Relaxed structures from a DFT study of Pb on W's site in WSe2 (P63/mmc)

They can include metastable forms and reference structures, such as a clean host or a free molecule. Learned potentials proposed many of the starting structures, and made any amorphous part.

A periodic cell (PbSe36W17), relaxed in HSE06:
54
Lattice="9.9001 0 0 4.95 8.5737 0 0 0 13.1509" pbc="T T T"
Se 8.299 6.684 1.524
Se 1.834 0.796 1.59
Se 4.937 0.934 1.601
Se 8.091 0.854 1.628
Se 3.309 3.828 1.65
Se 6.611 3.809 1.645
Se 9.86 4.028 1.598
Se 11.518 6.667 1.571
Se 4.949 6.712 1.654
W 3.387 1.912 3.284
W 6.484 1.889 3.284
Pb 10.005 1.964 3.286
W 4.973 4.79 3.284
W 8.186 4.939 3.285
W 11.586 4.867 3.284
W 6.748 7.471 3.284
W 13.083 7.523 3.284
W 9.881 7.588 3.284
Se 8.09 0.853 4.941
Se 3.309 3.828 4.919
Se 6.612 3.808 4.923
Se 4.95 6.711 4.915
Se 1.836 0.794 4.979
Se 4.937 0.933 4.967
Se 9.861 4.029 4.973
Se 8.299 6.684 5.044
Se 11.518 6.667 4.997
Se 3.297 1.905 8.21
Se 6.597 1.903 8.209
Se 9.898 1.903 8.207
Se 4.947 4.761 8.207
Se 8.246 4.76 8.211
Se 11.548 4.76 8.209
Se 6.596 7.619 8.213
Se 9.898 7.622 8.213
Se 13.197 7.62 8.209
W 1.653 0.957 9.86
W 4.953 0.96 9.86
W 8.253 0.957 9.859
W 3.303 3.814 9.86
W 6.601 3.813 9.86
W 9.903 3.813 9.859
W 4.952 6.67 9.859
W 8.252 6.671 9.859
W 11.555 6.67 9.859
Se 3.297 1.905 11.511
Se 6.598 1.903 11.511
Se 9.897 1.903 11.512
Se 4.947 4.761 11.511
Se 8.246 4.759 11.507
Se 11.548 4.76 11.509
Se 6.596 7.619 11.507
Se 9.899 7.62 11.506
Se 13.197 7.62 11.509

A periodic cell (PbSe36W17, charge -2, net moment 2 μB), relaxed in HSE06:
54
Lattice="9.9001 0 0 4.95 8.5737 0 0 0 13.1509" pbc="T T T"
Se 1.846 0.807 1.535
Se 9.873 4.06 1.539
Se 4.944 0.938 1.585
Se 8.075 0.851 1.58
Se 8.283 6.694 1.58
Se 11.531 6.681 1.592
Se 3.288 3.807 1.654
Se 6.618 3.808 1.659
Se 4.953 6.682 1.659
W 3.387 1.878 3.285
W 6.487 1.873 3.283
Pb 9.991 1.96 3.285
W 4.95 4.762 3.285
W 8.232 4.893 3.284
W 11.566 4.851 3.285
W 6.696 7.536 3.285
W 13.119 7.54 3.286
W 9.893 7.625 3.285
Se 3.288 3.807 4.916
Se 6.619 3.807 4.909
Se 4.953 6.681 4.913
Se 1.848 0.805 5.034
Se 8.075 0.849 4.989
Se 4.946 0.937 4.984
Se 9.873 4.058 5.031
Se 8.283 6.693 4.99
Se 11.531 6.678 4.978
Se 3.298 1.904 8.207
Se 6.599 1.903 8.206
Se 9.898 1.905 8.204
Se 4.947 4.762 8.203
Se 8.246 4.761 8.207
Se 11.548 4.761 8.206
Se 6.595 7.618 8.207
Se 9.897 7.621 8.209
Se 13.198 7.621 8.205
W 1.653 0.956 9.859
W 4.953 0.959 9.86
W 8.254 0.957 9.859
W 3.304 3.814 9.859
W 6.6 3.813 9.859
W 9.903 3.815 9.86
W 4.951 6.669 9.86
W 8.25 6.671 9.859
W 11.555 6.671 9.858
Se 3.297 1.904 11.513
Se 6.6 1.903 11.514
Se 9.898 1.904 11.514
Se 4.948 4.761 11.516
Se 8.245 4.76 11.511
Se 11.549 4.762 11.511
Se 6.596 7.619 11.511
Se 9.899 7.618 11.51
Se 13.198 7.621 11.512

A periodic cell (PbSe36W17, charge -2), relaxed in HSE06:
54
Lattice="9.9001 0 0 4.95 8.5737 0 0 0 13.1509" pbc="T T T"
Se 1.825 0.803 1.569
Se 4.958 0.936 1.56
Se 9.859 4.047 1.569
Se 8.281 6.694 1.6
Se 11.537 6.694 1.569
Se 8.143 0.892 1.651
Se 3.265 3.793 1.651
Se 6.597 3.819 1.655
Se 4.952 6.656 1.653
W 3.409 1.856 3.285
W 6.474 1.876 3.283
Pb 10.034 1.986 3.284
W 4.929 4.748 3.284
W 8.222 4.874 3.284
W 11.558 4.881 3.284
W 6.671 7.537 3.285
W 13.123 7.529 3.286
W 9.908 7.633 3.284
Se 8.145 0.889 4.918
Se 3.264 3.794 4.918
Se 6.598 3.818 4.911
Se 4.953 6.654 4.918
Se 1.827 0.801 5.001
Se 4.959 0.935 5.008
Se 9.859 4.043 4.999
Se 8.282 6.693 4.969
Se 11.537 6.693 5
Se 3.298 1.903 8.206
Se 6.599 1.902 8.204
Se 9.897 1.904 8.204
Se 4.947 4.76 8.202
Se 8.246 4.761 8.206
Se 11.547 4.761 8.205
Se 6.595 7.617 8.206
Se 9.897 7.62 8.207
Se 13.198 7.621 8.203
W 1.652 0.954 9.859
W 4.952 0.957 9.86
W 8.252 0.955 9.859
W 3.302 3.813 9.859
W 6.599 3.811 9.859
W 9.901 3.814 9.86
W 4.95 6.669 9.859
W 8.25 6.67 9.86
W 11.554 6.671 9.859
Se 3.296 1.903 11.514
Se 6.599 1.902 11.517
Se 9.898 1.904 11.515
Se 4.947 4.761 11.517
Se 8.244 4.761 11.512
Se 11.548 4.762 11.513
Se 6.595 7.619 11.513
Se 9.898 7.619 11.512
Se 13.197 7.621 11.515

A periodic cell (PbSe36W17, charge -1, net moment 3 μB), relaxed in HSE06:
54
Lattice="9.9001 0 0 4.95 8.5737 0 0 0 13.1509" pbc="T T T"
Se 1.854 0.821 1.555
Se 8.061 0.843 1.561
Se 4.964 0.928 1.566
Se 9.889 4.063 1.554
Se 8.284 6.695 1.578
Se 11.533 6.702 1.571
Se 3.267 3.794 1.673
Se 6.616 3.808 1.66
Se 4.954 6.678 1.657
W 3.421 1.835 3.285
W 6.483 1.865 3.284
Pb 9.926 1.928 3.286
W 4.944 4.758 3.285
W 8.226 4.89 3.285
W 11.548 4.906 3.284
W 6.688 7.535 3.284
W 13.115 7.538 3.285
W 9.913 7.635 3.284
Se 3.267 3.794 4.896
Se 6.616 3.808 4.907
Se 4.954 6.677 4.913
Se 1.856 0.82 5.014
Se 8.061 0.842 5.009
Se 4.966 0.927 5.003
Se 9.889 4.063 5.017
Se 8.284 6.694 4.991
Se 11.533 6.7 4.998
Se 3.299 1.905 8.209
Se 6.599 1.905 8.209
Se 9.899 1.905 8.206
Se 4.948 4.762 8.205
Se 8.247 4.761 8.209
Se 11.55 4.762 8.208
Se 6.596 7.619 8.21
Se 9.898 7.622 8.211
Se 13.2 7.621 8.208
W 1.654 0.957 9.859
W 4.955 0.959 9.861
W 8.256 0.958 9.859
W 3.305 3.815 9.859
W 6.601 3.815 9.859
W 9.904 3.815 9.859
W 4.953 6.669 9.86
W 8.252 6.672 9.859
W 11.556 6.672 9.858
Se 3.298 1.904 11.511
Se 6.601 1.904 11.511
Se 9.899 1.905 11.513
Se 4.948 4.761 11.514
Se 8.246 4.761 11.509
Se 11.55 4.762 11.509
Se 6.597 7.619 11.51
Se 9.9 7.619 11.508
Se 13.2 7.62 11.51

A periodic cell (PbSe36W17, charge -1, net moment 1 μB), relaxed in HSE06:
54
Lattice="9.9001 0 0 4.95 8.5737 0 0 0 13.1509" pbc="T T T"
Se 1.828 0.816 1.578
Se 4.947 0.935 1.583
Se 8.107 0.866 1.629
Se 3.294 3.815 1.647
Se 6.604 3.817 1.648
Se 9.867 4.025 1.581
Se 8.288 6.686 1.561
Se 11.523 6.676 1.576
Se 4.954 6.686 1.655
W 3.399 1.893 3.284
W 6.48 1.888 3.284
Pb 9.997 1.965 3.284
W 4.954 4.77 3.284
W 8.208 4.899 3.284
W 11.578 4.864 3.284
W 6.717 7.518 3.285
W 13.102 7.526 3.285
W 9.886 7.608 3.284
Se 8.107 0.865 4.94
Se 3.295 3.815 4.921
Se 6.605 3.816 4.92
Se 4.954 6.684 4.915
Se 1.83 0.814 4.991
Se 4.947 0.934 4.985
Se 9.868 4.023 4.987
Se 8.289 6.686 5.008
Se 11.523 6.676 4.992
Se 3.297 1.904 8.207
Se 6.599 1.903 8.207
Se 9.898 1.904 8.206
Se 4.947 4.761 8.206
Se 8.247 4.76 8.209
Se 11.547 4.76 8.207
Se 6.596 7.62 8.209
Se 9.899 7.621 8.212
Se 13.198 7.621 8.206
W 1.653 0.956 9.86
W 4.953 0.959 9.86
W 8.253 0.956 9.86
W 3.302 3.813 9.86
W 6.601 3.813 9.86
W 9.903 3.813 9.86
W 4.951 6.67 9.86
W 8.251 6.671 9.86
W 11.555 6.67 9.859
Se 3.297 1.904 11.513
Se 6.599 1.903 11.514
Se 9.898 1.903 11.514
Se 4.947 4.761 11.513
Se 8.246 4.76 11.51
Se 11.548 4.761 11.512
Se 6.596 7.62 11.511
Se 9.899 7.62 11.508
Se 13.198 7.621 11.513

A periodic cell (PbSe36W17, charge +2), relaxed in DD-RSH-CAM:
54
Lattice="9.9001 0 0 4.95 8.5737 0 0 0 13.1509" pbc="T T T"
Se 4.977 0.925 1.546
Se 8.305 6.704 1.516
Se 11.537 6.711 1.541
Se 1.857 0.804 1.589
Se 8.105 0.862 1.598
Se 9.88 4.075 1.591
Se 4.961 6.687 1.643
Se 3.268 3.792 1.67
Se 6.63 3.807 1.652
W 3.465 1.828 3.288
W 6.478 1.856 3.29
Pb 9.962 1.95 3.287
W 4.962 4.771 3.288
W 8.187 4.958 3.29
W 11.576 4.954 3.288
W 6.726 7.469 3.286
W 13.104 7.526 3.285
W 9.915 7.631 3.288
Se 3.268 3.792 4.905
Se 6.628 3.806 4.926
Se 4.961 6.688 4.929
Se 1.857 0.803 4.984
Se 4.976 0.923 5.03
Se 8.105 0.863 4.976
Se 9.881 4.075 4.986
Se 11.539 6.711 5.034
Se 8.304 6.705 5.06
Se 3.31 1.911 8.209
Se 6.611 1.911 8.208
Se 9.912 1.911 8.206
Se 4.959 4.768 8.206
Se 8.258 4.767 8.209
Se 11.562 4.768 8.209
Se 6.608 7.627 8.212
Se 9.912 7.629 8.215
Se 13.212 7.628 8.209
W 1.666 0.965 9.864
W 4.968 0.969 9.862
W 8.268 0.965 9.862
W 3.318 3.822 9.862
W 6.614 3.822 9.861
W 9.917 3.821 9.86
W 4.966 6.676 9.863
W 8.264 6.678 9.862
W 11.571 6.679 9.862
Se 3.31 1.913 11.515
Se 6.612 1.912 11.515
Se 9.911 1.912 11.518
Se 4.959 4.768 11.518
Se 8.259 4.767 11.512
Se 11.561 4.769 11.514
Se 6.609 7.626 11.515
Se 9.913 7.627 11.509
Se 13.211 7.627 11.516

A periodic cell (PbSe36W17, charge +1, net moment 1 μB), relaxed in DD-RSH-CAM:
54
Lattice="9.9001 0 0 4.95 8.5737 0 0 0 13.1509" pbc="T T T"
Se 8.292 6.696 1.511
Se 1.839 0.796 1.583
Se 4.954 0.927 1.566
Se 8.101 0.862 1.608
Se 6.617 3.801 1.644
Se 9.86 4.059 1.584
Se 4.948 6.688 1.639
Se 11.525 6.693 1.563
Se 3.282 3.803 1.663
W 3.424 1.85 3.285
W 6.481 1.866 3.284
Pb 9.979 1.959 3.286
W 4.968 4.777 3.284
W 11.563 4.907 3.284
W 8.175 4.955 3.285
W 6.723 7.459 3.283
W 13.109 7.531 3.284
W 9.884 7.615 3.284
Se 3.282 3.803 4.906
Se 6.617 3.8 4.925
Se 4.949 6.687 4.929
Se 1.84 0.795 4.985
Se 4.955 0.925 5.003
Se 8.101 0.861 4.961
Se 9.861 4.059 4.986
Se 11.526 6.692 5.005
Se 8.291 6.697 5.057
Se 3.297 1.904 8.206
Se 6.598 1.903 8.206
Se 9.898 1.903 8.204
Se 4.946 4.76 8.204
Se 8.246 4.76 8.208
Se 11.549 4.76 8.205
Se 6.595 7.619 8.21
Se 9.899 7.622 8.211
Se 13.198 7.62 8.206
W 1.653 0.957 9.86
W 4.954 0.96 9.86
W 8.255 0.957 9.86
W 3.304 3.814 9.859
W 6.601 3.814 9.86
W 9.904 3.814 9.858
W 4.952 6.669 9.859
W 8.252 6.671 9.859
W 11.556 6.671 9.859
Se 3.297 1.904 11.514
Se 6.598 1.903 11.513
Se 9.898 1.904 11.515
Se 4.946 4.76 11.515
Se 8.246 4.759 11.509
Se 11.548 4.761 11.512
Se 6.595 7.619 11.511
Se 9.9 7.619 11.508
Se 13.198 7.62 11.512

A periodic cell (PbSe36W17, net moment 2 μB), relaxed in DD-RSH-CAM:
54
Lattice="9.9001 0 0 4.95 8.5737 0 0 0 13.1509" pbc="T T T"
Se 1.831 0.82 1.586
Se 4.967 0.927 1.55
Se 8.1 0.864 1.61
Se 6.608 3.81 1.649
Se 9.877 4.047 1.582
Se 4.952 6.669 1.645
Se 8.289 6.698 1.56
Se 11.534 6.705 1.554
Se 3.265 3.792 1.667
W 3.438 1.832 3.285
W 6.471 1.867 3.284
Pb 9.955 1.949 3.284
W 4.943 4.758 3.284
W 8.207 4.904 3.284
W 11.556 4.922 3.284
W 6.689 7.512 3.284
W 13.113 7.525 3.285
W 9.913 7.634 3.284
Se 3.265 3.792 4.902
Se 6.609 3.81 4.918
Se 4.952 6.668 4.924
Se 1.832 0.818 4.983
Se 4.968 0.925 5.019
Se 8.101 0.863 4.959
Se 9.878 4.046 4.987
Se 8.289 6.697 5.008
Se 11.534 6.704 5.015
Se 3.298 1.904 8.206
Se 6.599 1.903 8.206
Se 9.898 1.904 8.204
Se 4.946 4.76 8.203
Se 8.246 4.76 8.206
Se 11.548 4.761 8.205
Se 6.596 7.619 8.207
Se 9.898 7.621 8.209
Se 13.199 7.621 8.205
W 1.654 0.957 9.86
W 4.954 0.959 9.86
W 8.255 0.957 9.86
W 3.304 3.814 9.859
W 6.601 3.814 9.86
W 9.904 3.815 9.859
W 4.953 6.67 9.859
W 8.252 6.671 9.859
W 11.556 6.672 9.859
Se 3.297 1.904 11.514
Se 6.6 1.903 11.514
Se 9.898 1.904 11.516
Se 4.946 4.76 11.516
Se 8.246 4.76 11.512
Se 11.549 4.762 11.513
Se 6.596 7.619 11.513
Se 9.899 7.619 11.51
Se 13.199 7.62 11.513

A periodic cell (PbSe36W17, charge -1, net moment 1 μB), relaxed in DD-RSH-CAM:
54
Lattice="9.9001 0 0 4.95 8.5737 0 0 0 13.1509" pbc="T T T"
Se 1.833 0.794 1.559
Se 4.949 0.935 1.577
Se 8.127 0.883 1.639
Se 3.283 3.807 1.649
Se 6.602 3.813 1.645
Se 9.851 4.042 1.567
Se 8.289 6.69 1.564
Se 11.53 6.681 1.573
Se 4.949 6.679 1.65
W 3.395 1.878 3.284
W 6.48 1.883 3.284
Pb 10.051 1.989 3.285
W 4.949 4.764 3.284
W 8.202 4.899 3.284
W 11.568 4.867 3.284
W 6.703 7.514 3.285
W 13.109 7.532 3.285
W 9.894 7.614 3.284
Se 8.127 0.882 4.93
Se 3.283 3.807 4.92
Se 6.602 3.812 4.922
Se 4.95 6.678 4.92
Se 1.836 0.792 5.01
Se 4.95 0.934 4.991
Se 9.852 4.04 5.003
Se 8.289 6.69 5.004
Se 11.53 6.68 4.996
Se 3.297 1.903 8.204
Se 6.598 1.902 8.203
Se 9.897 1.903 8.202
Se 4.946 4.76 8.201
Se 8.245 4.76 8.206
Se 11.547 4.76 8.204
Se 6.594 7.617 8.206
Se 9.896 7.621 8.207
Se 13.196 7.621 8.203
W 1.652 0.955 9.859
W 4.952 0.958 9.86
W 8.253 0.956 9.859
W 3.302 3.813 9.859
W 6.6 3.812 9.859
W 9.902 3.814 9.86
W 4.95 6.67 9.859
W 8.25 6.671 9.86
W 11.554 6.671 9.859
Se 3.296 1.903 11.516
Se 6.598 1.902 11.517
Se 9.896 1.903 11.516
Se 4.946 4.76 11.517
Se 8.244 4.76 11.513
Se 11.547 4.761 11.514
Se 6.594 7.618 11.513
Se 9.898 7.619 11.512
Se 13.196 7.621 11.515

A periodic cell (PbSe36W17, charge -2), relaxed in DD-RSH-CAM:
54
Lattice="9.9001 0 0 4.95 8.5737 0 0 0 13.1509" pbc="T T T"
Se 1.851 0.776 1.556
Se 4.981 0.924 1.56
Se 9.864 4.051 1.563
Se 8.298 6.687 1.61
Se 11.557 6.692 1.572
Se 8.177 0.894 1.665
Se 3.271 3.776 1.663
Se 6.612 3.807 1.661
Se 4.967 6.641 1.659
W 3.429 1.829 3.294
W 6.489 1.863 3.292
Pb 10.096 1.992 3.294
W 4.943 4.734 3.293
W 8.235 4.864 3.292
W 11.562 4.88 3.292
W 6.681 7.524 3.294
W 13.143 7.518 3.295
W 9.93 7.629 3.293
Se 8.178 0.891 4.923
Se 3.269 3.777 4.923
Se 6.613 3.807 4.922
Se 4.967 6.639 4.931
Se 1.855 0.774 5.031
Se 4.981 0.924 5.026
Se 9.864 4.047 5.022
Se 8.298 6.687 4.976
Se 11.557 6.69 5.015
Se 3.297 1.903 8.211
Se 6.598 1.901 8.209
Se 9.896 1.904 8.21
Se 4.945 4.76 8.207
Se 8.243 4.76 8.211
Se 11.546 4.76 8.21
Se 6.593 7.615 8.212
Se 9.895 7.62 8.213
Se 13.196 7.622 8.207
W 1.652 0.954 9.867
W 4.952 0.958 9.869
W 8.252 0.956 9.868
W 3.301 3.813 9.868
W 6.598 3.811 9.868
W 9.9 3.816 9.869
W 4.948 6.669 9.868
W 8.248 6.67 9.868
W 11.554 6.671 9.867
Se 3.295 1.903 11.525
Se 6.598 1.901 11.528
Se 9.896 1.904 11.526
Se 4.945 4.76 11.528
Se 8.241 4.761 11.524
Se 11.547 4.762 11.524
Se 6.593 7.618 11.524
Se 9.896 7.618 11.523
Se 13.195 7.622 11.526

A periodic cell (PbSe36W17, charge -3, net moment 1 μB), relaxed in DD-RSH-CAM:
54
Lattice="9.9001 0 0 4.95 8.5737 0 0 0 13.1509" pbc="T T T"
Se 8.031 0.821 1.519
Se 1.812 0.845 1.582
Se 4.955 0.927 1.567
Se 9.892 4.03 1.57
Se 8.261 6.684 1.609
Se 11.528 6.699 1.58
Se 3.255 3.786 1.671
Se 6.595 3.808 1.657
Se 4.943 6.657 1.662
W 3.409 1.831 3.294
W 6.471 1.869 3.291
Pb 9.825 1.884 3.296
W 4.922 4.741 3.294
W 8.222 4.852 3.291
W 11.536 4.891 3.293
W 6.652 7.548 3.296
W 13.114 7.526 3.297
W 9.903 7.632 3.293
Se 3.255 3.787 4.916
Se 6.598 3.806 4.924
Se 4.944 6.653 4.933
Se 1.818 0.841 5.01
Se 4.959 0.925 5.019
Se 9.892 4.026 5.016
Se 8.262 6.682 4.978
Se 11.526 6.694 5.009
Se 8.031 0.817 5.07
Se 3.301 1.904 8.207
Se 6.602 1.904 8.208
Se 9.902 1.908 8.207
Se 4.95 4.763 8.202
Se 8.248 4.762 8.209
Se 11.551 4.762 8.207
Se 6.597 7.617 8.207
Se 9.901 7.623 8.211
Se 13.203 7.623 8.205
W 1.657 0.954 9.865
W 4.956 0.962 9.869
W 8.257 0.958 9.867
W 3.307 3.815 9.867
W 6.601 3.814 9.866
W 9.905 3.819 9.869
W 4.954 6.669 9.868
W 8.252 6.672 9.867
W 11.56 6.671 9.866
Se 3.299 1.904 11.528
Se 6.604 1.904 11.529
Se 9.903 1.905 11.527
Se 4.951 4.762 11.533
Se 8.245 4.762 11.526
Se 11.552 4.764 11.527
Se 6.598 7.621 11.527
Se 9.902 7.62 11.524
Se 13.201 7.623 11.526

A periodic cell (PbSe36W17, charge -4), relaxed in DD-RSH-CAM:
54
Lattice="9.9001 0 0 4.95 8.5737 0 0 0 13.1509" pbc="T T T"
Se 8.004 0.807 1.475
Se 9.894 4.044 1.548
Se 1.827 0.842 1.557
Se 4.948 0.93 1.573
Se 8.261 6.683 1.613
Se 11.529 6.694 1.586
Se 3.256 3.788 1.666
Se 6.602 3.806 1.667
Se 4.943 6.667 1.674
W 3.397 1.835 3.295
W 6.483 1.858 3.289
Pb 9.816 1.872 3.305
W 4.917 4.738 3.294
W 8.241 4.85 3.292
W 11.532 4.879 3.292
W 13.109 7.544 3.3
W 6.661 7.566 3.296
W 9.901 7.631 3.293
Se 3.255 3.788 4.921
Se 6.605 3.802 4.912
Se 4.945 6.662 4.923
Se 1.844 0.832 5.041
Se 4.956 0.927 5.011
Se 9.893 4.042 5.042
Se 8.262 6.682 4.975
Se 11.526 6.685 5.002
Se 7.999 0.802 5.118
Se 3.3 1.906 8.203
Se 6.602 1.904 8.202
Se 9.901 1.91 8.206
Se 4.952 4.767 8.195
Se 8.246 4.764 8.206
Se 11.55 4.76 8.202
Se 6.595 7.61 8.202
Se 9.904 7.626 8.21
Se 13.204 7.626 8.201
W 1.659 0.95 9.863
W 4.956 0.971 9.869
W 8.255 0.958 9.866
W 3.307 3.816 9.866
W 6.599 3.811 9.863
W 9.905 3.823 9.87
W 4.952 6.668 9.87
W 8.25 6.673 9.867
W 11.567 6.664 9.862
Se 3.297 1.904 11.53
Se 6.607 1.904 11.532
Se 9.904 1.904 11.525
Se 4.955 4.762 11.537
Se 8.238 4.764 11.527
Se 11.554 4.764 11.529
Se 6.598 7.619 11.53
Se 9.907 7.622 11.522
Se 13.2 7.623 11.528

A periodic cell (PbSe36W17), relaxed in DD-RSH-CAM:
54
Lattice="9.9001 0 0 4.95 8.5737 0 0 0 13.1509" pbc="T T T"
Se 8.299 6.684 1.522
Se 1.836 0.794 1.58
Se 4.938 0.936 1.598
Se 8.09 0.853 1.619
Se 3.308 3.828 1.646
Se 6.611 3.81 1.639
Se 9.86 4.032 1.588
Se 4.949 6.711 1.647
Se 11.519 6.668 1.567
W 3.386 1.91 3.284
W 6.488 1.891 3.284
Pb 10.004 1.964 3.286
W 4.972 4.791 3.284
W 8.187 4.936 3.285
W 11.584 4.868 3.284
W 6.744 7.472 3.284
W 13.087 7.524 3.284
W 9.883 7.589 3.284
Se 3.308 3.827 4.922
Se 6.611 3.809 4.929
Se 4.95 6.71 4.922
Se 1.839 0.792 4.989
Se 4.938 0.935 4.97
Se 8.089 0.852 4.951
Se 9.861 4.032 4.983
Se 8.299 6.684 5.046
Se 11.52 6.668 5.002
Se 3.297 1.905 8.206
Se 6.597 1.903 8.205
Se 9.897 1.902 8.203
Se 4.947 4.761 8.203
Se 8.246 4.759 8.207
Se 11.548 4.76 8.205
Se 6.595 7.619 8.209
Se 9.898 7.622 8.209
Se 13.197 7.62 8.205
W 1.653 0.957 9.86
W 4.953 0.96 9.86
W 8.253 0.957 9.859
W 3.303 3.814 9.86
W 6.601 3.813 9.859
W 9.903 3.813 9.859
W 4.952 6.67 9.859
W 8.252 6.671 9.859
W 11.555 6.67 9.859
Se 3.297 1.905 11.515
Se 6.597 1.903 11.515
Se 9.897 1.903 11.516
Se 4.946 4.761 11.516
Se 8.246 4.759 11.511
Se 11.547 4.76 11.513
Se 6.596 7.619 11.511
Se 9.899 7.62 11.51
Se 13.197 7.62 11.513

A periodic cell (PbSe36W17, charge -2, net moment 2 μB), relaxed in DD-RSH-CAM:
54
Lattice="9.9001 0 0 4.95 8.5737 0 0 0 13.1509" pbc="T T T"
Se 1.847 0.806 1.528
Se 9.874 4.062 1.532
Se 4.945 0.939 1.58
Se 8.074 0.85 1.572
Se 8.283 6.694 1.575
Se 11.532 6.682 1.588
Se 3.287 3.806 1.651
Se 6.618 3.808 1.654
Se 4.953 6.682 1.655
W 3.388 1.874 3.284
W 6.488 1.872 3.283
Pb 9.99 1.959 3.285
W 4.949 4.762 3.285
W 8.232 4.894 3.284
W 11.563 4.854 3.285
W 6.695 7.536 3.285
W 13.12 7.542 3.286
W 9.893 7.625 3.285
Se 3.287 3.806 4.918
Se 6.619 3.807 4.913
Se 4.954 6.68 4.918
Se 1.85 0.805 5.041
Se 8.074 0.849 4.997
Se 4.947 0.938 4.988
Se 9.874 4.059 5.038
Se 8.284 6.693 4.994
Se 11.532 6.679 4.982
Se 3.298 1.904 8.203
Se 6.598 1.902 8.202
Se 9.898 1.905 8.2
Se 4.947 4.762 8.198
Se 8.246 4.761 8.204
Se 11.548 4.761 8.201
Se 6.594 7.617 8.204
Se 9.897 7.621 8.205
Se 13.198 7.622 8.2
W 1.653 0.956 9.859
W 4.953 0.959 9.861
W 8.255 0.957 9.859
W 3.304 3.814 9.859
W 6.6 3.813 9.858
W 9.903 3.815 9.86
W 4.951 6.669 9.86
W 8.25 6.671 9.859
W 11.556 6.671 9.858
Se 3.296 1.904 11.517
Se 6.6 1.902 11.518
Se 9.898 1.904 11.518
Se 4.948 4.76 11.52
Se 8.244 4.76 11.514
Se 11.549 4.762 11.515
Se 6.596 7.619 11.515
Se 9.899 7.618 11.514
Se 13.197 7.621 11.517

A periodic cell (PbSe36W17, charge -2), relaxed in DD-RSH-CAM:
54
Lattice="9.9001 0 0 4.95 8.5737 0 0 0 13.1509" pbc="T T T"
Se 1.824 0.806 1.565
Se 4.961 0.936 1.555
Se 8.14 0.89 1.639
Se 6.596 3.819 1.649
Se 9.862 4.045 1.565
Se 4.953 6.655 1.649
Se 8.281 6.694 1.596
Se 11.539 6.697 1.564
Se 3.265 3.793 1.65
W 3.413 1.853 3.285
W 6.473 1.879 3.283
Pb 10.022 1.979 3.284
W 4.93 4.749 3.284
W 8.219 4.873 3.283
W 11.558 4.886 3.284
W 6.669 7.536 3.286
W 13.125 7.526 3.286
W 9.91 7.634 3.284
Se 8.141 0.887 4.93
Se 3.264 3.794 4.918
Se 6.598 3.818 4.916
Se 4.953 6.654 4.924
Se 1.827 0.804 5.005
Se 4.962 0.935 5.013
Se 9.862 4.041 5.002
Se 8.282 6.693 4.973
Se 11.539 6.696 5.005
Se 3.298 1.903 8.203
Se 6.599 1.901 8.201
Se 9.897 1.904 8.201
Se 4.947 4.76 8.198
Se 8.246 4.76 8.203
Se 11.547 4.761 8.202
Se 6.595 7.617 8.204
Se 9.897 7.62 8.205
Se 13.198 7.621 8.2
W 1.652 0.954 9.858
W 4.953 0.957 9.86
W 8.253 0.956 9.859
W 3.302 3.813 9.859
W 6.599 3.811 9.859
W 9.901 3.815 9.86
W 4.95 6.669 9.859
W 8.25 6.67 9.86
W 11.554 6.671 9.859
Se 3.296 1.903 11.517
Se 6.599 1.902 11.519
Se 9.898 1.904 11.518
Se 4.947 4.761 11.52
Se 8.244 4.761 11.515
Se 11.548 4.762 11.516
Se 6.595 7.619 11.516
Se 9.898 7.619 11.514
Se 13.197 7.622 11.517

A periodic cell (PbSe36W17, charge -1, net moment 3 μB), relaxed in DD-RSH-CAM:
54
Lattice="9.9001 0 0 4.95 8.5737 0 0 0 13.1509" pbc="T T T"
Se 1.855 0.819 1.547
Se 9.889 4.065 1.547
Se 8.061 0.842 1.552
Se 4.964 0.929 1.562
Se 8.284 6.695 1.574
Se 11.534 6.703 1.567
Se 3.266 3.793 1.668
Se 6.616 3.809 1.656
Se 4.954 6.678 1.653
W 3.42 1.834 3.285
W 6.485 1.865 3.283
Pb 9.926 1.929 3.286
W 4.943 4.758 3.285
W 8.227 4.89 3.285
W 11.547 4.906 3.284
W 6.687 7.536 3.284
W 13.116 7.54 3.286
W 9.913 7.636 3.284
Se 3.266 3.793 4.901
Se 6.617 3.808 4.912
Se 4.954 6.677 4.918
Se 1.857 0.818 5.021
Se 8.061 0.841 5.018
Se 4.966 0.928 5.007
Se 9.889 4.065 5.024
Se 8.285 6.694 4.995
Se 11.534 6.7 5.002
Se 3.299 1.905 8.205
Se 6.599 1.904 8.205
Se 9.899 1.905 8.202
Se 4.947 4.762 8.201
Se 8.246 4.761 8.205
Se 11.549 4.762 8.204
Se 6.596 7.619 8.206
Se 9.898 7.622 8.207
Se 13.2 7.621 8.204
W 1.654 0.957 9.859
W 4.955 0.959 9.861
W 8.256 0.958 9.859
W 3.305 3.815 9.859
W 6.601 3.815 9.859
W 9.904 3.815 9.859
W 4.953 6.669 9.86
W 8.252 6.672 9.859
W 11.556 6.672 9.858
Se 3.298 1.904 11.515
Se 6.601 1.904 11.515
Se 9.899 1.904 11.517
Se 4.948 4.761 11.518
Se 8.246 4.761 11.513
Se 11.55 4.762 11.513
Se 6.597 7.619 11.514
Se 9.9 7.618 11.512
Se 13.199 7.62 11.514
